Calculated properties

Within r²SCAN, CoRuFe$_{16}$ (space group C2/m) (remark: doubtful: it includes the strain energy of another functional's geometry) is found to have an energy of formation of 0.7 eV per atom.
Ta$_2$Nb$_3$Ti$_2$ (space group R$\bar{3}$m) was studied in r²SCAN+SOC, where its energy of formation equals 0.1 eV per atom.
Within SCAN, Mn$_2$FeZnC (space group P4/mmm) (remark: doubtful) is found to have an energy of formation of -0.1 eV per atom.
Fe$_3$Al$_4$ (space group I4/mmm) was studied in GGA-PBEsol, where its energy of formation equals -0.3 eV per atom.
Within SevenNet-0 (machine-learned potential), Sr$_6$CSeCl$_6$ (space group P4/mmm) is found to have an energy of formation of -1.9 eV per atom.
La$_3$Ga$_4$ (space group Immm) was studied in HSE, where its energy of formation equals -0.8 eV per atom.
SrN6 (space group P21/m) was studied in optB88-vdW (remark: doubtful: it includes the strain energy of another functional's geometry), where its energy of formation equals -0.3 eV per atom. In the lab, SrN6 (Fddd) shows a formation enthalpy of 1.7 kcal/mol, or 0.0105 eV/atom.
Within BEEF-vdW, TaCo4Cu (space group F-43m) (remark: doubtful: it includes the strain energy of another functional's geometry) is found to have an energy of formation of 0.0 eV per atom.
HfTiAl (space group P6$_3$/mmc) was studied in HSE, where its energy of formation equals -0.3 eV per atom.
Within HSE, LiScZrCoCu2Al3 (space group Pm) is found to have an energy of formation of -0.3 eV per atom.
Within HSE, USb$_2$ (space group Pa$\bar{3}$) (remark: doubtful: it includes the strain energy of another functional's geometry) is found to have an energy of formation of -0.2 eV per atom. As measured, USb2 (P4/nmm) has a formation enthalpy of -175.7 kJ/mol (298.15 K, National Bureau of Standards evaluation of thermochemical data).
Within MACE-MPA-0+D3(BJ) (machine-learned potential), C$_4$H$_{12}$Cl$_6$O$_4$Ta$_2$ (space group P$\bar{1}$) is found to have an energy of formation of -1.0 eV per atom.
MoNiCuAl (space group P4mm) was studied in vdW-DF-cx (remark: doubtful: it includes the strain energy of another functional's geometry), where its energy of formation equals -0.2 eV per atom.
AlGa (space group Amm2) was studied in GGA-PBEsol, where its energy of formation equals 0.0 eV per atom.
CsMg$_2$Pb$_2$As$_3$ (space group Pmmm) was studied in LDA (remark: doubtful: it includes the strain energy of another functional's geometry), where its energy of formation equals -0.3 eV per atom.
LiGaCl$_4$ (space group I$\bar{4}$) was studied in HSE, where its energy of formation equals -1.5 eV per atom.
Ba2SrIrS6 (space group Fm-3m) was studied in r²SCAN, where its energy of formation equals -1.3 eV per atom.
SrCaO$_4$ (space group C2/m) was studied in GGA-PBEsol, where its energy of formation equals -2.0 eV per atom.
Within optPBE-vdW, ZrMoSe$_4$ (space group P2/m) (remark: doubtful: it includes the strain energy of another functional's geometry) is found to have an energy of formation of -0.8 eV per atom.
Within GGA-PBEsol, CsKIn$_2$O$_2$ (space group Cm) is found to have an energy of formation of -1.1 eV per atom.
Within r²SCAN, NbCoNO (space group P4/nmm) is found to have an energy of formation of -0.8 eV per atom.
Within RPA@r²SCAN, Ti$_2$TaSi$_3$ (space group Cmmm) is found to have an energy of formation of -0.4 eV per atom.
Within r²SCAN, Re$_4$S$_2$Te$_3$Se$_3$ (space group Pm) (remark: doubtful: it includes the strain energy of another functional's geometry) is found to have an energy of formation of -0.2 eV per atom.
Within LDA, Ni$_3$Al (space group Cmmm) is found to have an energy of formation of -0.4 eV per atom. In the lab, Ni3Al (L1_2, Pm-3m) shows a formation enthalpy of -36.6 kcal/mol, or -0.397 eV/atom.
ZnGe3C2 (space group P3m1) was studied in PET-MAD-S 1.6 (machine-learned potential), where its energy of formation equals 0.8 eV per atom.
Within GGA-PBEsol, Ca4Bi2O (space group I4/mmm) is found to have an energy of formation of -1.6 eV per atom.
Within r²SCAN, SrRuO3 (space group P21/m) is found to have an energy of formation of -2.0 eV per atom.
Within r²SCAN+D3(BJ), ZrPt2S2Se4 (space group P3m1) is found to have an energy of formation of -0.9 eV per atom.
MnAu$_3$Mg (space group P2$_1$/m) was studied in GGA-PBEsol, where its energy of formation equals -0.3 eV per atom.
InGaSbAs (space group Pm) was studied in LDA, where its energy of formation equals -0.2 eV per atom.
Ga$_2$TeS (space group P3m1) (ordered P3m1 structure with 17% unlike-atom pairs) was studied in PBEsol+D3(BJ) (remark: doubtful: it includes the strain energy of another functional's geometry), where its energy of formation equals -0.4 eV per atom.
Within HSE, CaCoC (space group P4/nmm) (remark: doubtful: it includes the strain energy of another functional's geometry) is found to have an energy of formation of 0.1 eV per atom.